DFT results

wurtzite SiC, B4-type starting model by GFN1-xTB (tight binding) → calculated smallest direct gap 4.221 eV [experimental value: SiC (cubic, F-43m): smallest direct gap = 6.0 eV (300 K)]
ZrVTe8 (P422), +1% uniaxial strain along [110], other dimensions held by DFT-PBEsol → magnetization M 0.07 μ_B/atom
tetragonal Al<sub>3</sub>PAs<sub>2</sub> (I-4m2, tetragonal) by DFT-HSE06 → calculated smallest direct gap 2.554 eV
hexagonal GaP, ε_[11-20] = +1%, uniaxial by MS2 → cell volume per atom 20.8 Å³/atom [experimental value: unstrained GaP (F-43m): volume = 20.24 Å³/atom (diffraction)]
orthorhombic WVCN (Pmm2, orthorhombic), under 4 GPa pressure by DFT-PBEsol → D(E) averaged from about 0.2 eV below to about 0.2 eV above E<sub>F</sub> 0.134 states/eV per atom
monoclinic KH<sub>2</sub>PO<sub>3</sub>Te (Cm, monoclinic) by SevenNet-l3i5+D3(BJ) (machine-learned potential) (remark: without LO-TO splitting) → ω<sub>max</sub>(Γ) 2434 cm-1
FeSe, sheet by DFT (LDA) (remark: doubtful) → D(E) averaged from about 0.2 eV below to about 0.2 eV above E<sub>F</sub> 0.683 states/eV per atom
trigonal Sn<sub>2</sub>Ge<sub>7</sub>C<sub>3</sub> (P3m1, trigonal) by MACE-MPA-0 (machine-learned potential) → softest optical mode frequency at q = 0 (negative if unstable) 23.59 cm-1
hexagonal Co<sub>2</sub>AgCu (P-6m2, hexagonal) by PET-OMat-S (machine-learned potential) → cell volume per atom 13.0 Å³/atom
cubic Ni<sub>2</sub>GeO<sub>4</sub> (Fd-3m, cubic), spin polarisation off by DFT-PBEsol → ΔE relative to the ferromagnetic (FM) start 562.0 meV per Ni atom
face-centered cubic Co by DFT-PBE → cell volume per atom 10.9 Å³/atom [experimental value: volume = 11.17 Å³/atom (diffraction)]
AgCu2Al3 (P4/mmm) by DFT-PBE → D(E) averaged from about 0.2 eV below to about 0.2 eV above E<sub>F</sub> 0.341 states/eV per atom